{"compound": "orthorhombic chrome carbide", "measured": "formation enthalpy -21.008 kcal/mol (298 K)", "method": "B3LYP", "ΔEf [eV atom⁻¹]": 0.3}
{"compound": "hcp scandium", "measured": "C33 105.1 GPa (α, close-packed hexagonal, single crystal, 300 K), C44 27.7 GPa (single crystal), C66 26.8 GPa (hcp, single crystal, 298 K)", "method": "DFT-PBEsol", "C33 [GPa]": 107, "C44 [GPa]": 32.5, "C66 [GPa]": 34.2}
{"compound": "B20 iron monosilicide", "measured": "C44 139.2 GPa (single crystal, 6.5 K, ultrasonic pulse-echo)", "method": "B3LYP", "C33 [GPa]": 253, "C44 [GPa]": 120, "C66 [GPa]": 120}
{"compound": "Ca₂Fe₂O₅ (dicalcium ferrite)", "space_group": "Pnma, #62", "method": "DFT (r2SCAN)", "cohesive energy [eV atom⁻¹]": 5.50}
{"compound": "Cs2In2(Te4O10)(TeO3)2", "space_group": "P-1", "method": "hybrid DFT (HSE06)", "calculated band gap [eV]": 4.4}
{"compound": "orthorhombic potassium cyanide", "space_group": "Pmmn, #59", "measured": "KCN (NaCl type, Fm-3m): bulk modulus 14.3 GPa", "method": "vdW-DF2, Reuss's bound, as under hydrostatic pressure", "bulk modulus K [GPa]": 18}
{"compound": "wurtzite cadmium(II) sulfide", "measured": "volume 25.12 Å³/atom (diffraction)", "method": "rev-vdW-DF2", "V/N [A^3/atom]": 25}
{"compound": "CaMg₂Bi₂", "space_group": "P3̄m1, #164", "method": "RPBE", "ΔEf [eV atom⁻¹]": -0.5}
{"compound": "Ca2Mg5Si8O22(OH)2", "space_group": "C2/m", "measured": "formation enthalpy -12306 kJ/mol, or -3.1107 eV/atom (tremolite, 298 K, assessed for consistency with phase equilibria)", "method": "DFT-PBEsol", "ΔEf [eV atom⁻¹]": -2.8}
{"compound": "Cr₇C₃ (heptachromium tricarbide)", "space_group": "Pnma, #62", "method": "r2SCAN0", "magnetization M [Bohr magnetons per atom]": 0.4}
{"compound": "D023 zirconium trialuminide", "space_group": "I4/mmm, #139", "measured": "a = 4.01, c = 17.32 Å (tetragonal)", "method": "PBE+D3", "unit-cell parameter a [angstrom]": 3.968, "lattice constant c [angstrom]": 17.093}
{"compound": "Rb5Li6B11O22", "space_group": "C2", "method": "PBE0", "unit-cell parameter a [angstrom]": 11.717, "lattice constant b [angstrom]": 7.105, "lattice constant c [angstrom]": 13.890, "unit-cell angle β [degrees]": 107.75}
{"compound": "stannite copper cadmium tin selenide", "measured": "a = 5.832 Å (tetragonal)", "method": "rVV10", "unit-cell parameter a [angstrom]": 5.951, "lattice constant c [angstrom]": 11.676}
{"compound": "InTe (indium monotelluride)", "space_group": "Fm3̄m, #225", "method": "PBE+D3", "remark": "the same as its TO mode, since it is a metal in this method", "LO(Γ) frequency [cm^-1]": 91.2}
{"compound": "SeCl₄ (selenium tetrachloride)", "space_group": "C2/c, #15", "measured": "formation enthalpy -188.7 kJ/mol (monoclinic, 298 K)", "method": "HSEsol", "ΔEf [eV atom⁻¹]": -0.4}
{"compound": "EuF₃ (europium trifluoride)", "space_group": "Pnma, #62", "measured": "a = 6.623, b = 7.018, c = 4.396 Å (293 K, X-ray diffraction, on the paper's own axes)", "method": "r2SCANh", "unit-cell parameter a [angstrom]": 6.630, "lattice constant b [angstrom]": 7.000, "lattice constant c [angstrom]": 4.366}
{"compound": "calcite-type cobalt(II) carbonate", "method": "DFT (LDA)", "remark": "in its own antiferromagnetic order", "magnetization M [Bohr magnetons per atom]": 0.0}
{"compound": "K₃GdF₆", "space_group": "P2₁/c, #14", "method": "B3LYP", "V/N [A^3/atom]": 20}
{"compound": "chalcopyrite CuGaTe2", "space_group": "I-42d", "measured": "cohesive energy 3.239 eV per atom (heat of atomization)", "method": "DFT (r2SCAN)", "cohesive energy [eV atom⁻¹]": 3.16}
{"compound": "rutile magnesium fluoride", "space_group": "P4₂/mnm, #136", "system": "structure from r2SCAN relaxation", "measured": "cohesive energy 5.08 eV per atom", "method": "diffusion Monte Carlo", "cohesive energy [eV atom⁻¹]": 4.97}
{"compound": "Pb₂MnO₄", "space_group": "P4̄2₁c, #114", "measured": "volume 14.98 Å³/atom (diffraction)", "method": "optB86b-vdW", "V/N [A^3/atom]": 15}
{"compound": "CuHg(SeO3)2", "space_group": "P21/c", "method": "LAK", "unit-cell parameter a [angstrom]": 7.671, "lattice constant b [angstrom]": 10.529, "lattice constant c [angstrom]": 7.595, "unit-cell angle β [degrees]": 94.70}
{"compound": "Co2SiO4", "space_group": "Pnma", "method": "PBE0", "calculated band gap [eV]": 4.8}
{"compound": "beta-sodium ferrite", "measured": "a = 5.672, b = 7.136, c = 5.377 Å (diffraction, on the paper's own axes)", "method": "vdW-DF2", "unit-cell parameter a [angstrom]": 5.797, "lattice constant b [angstrom]": 7.098, "lattice constant c [angstrom]": 5.504}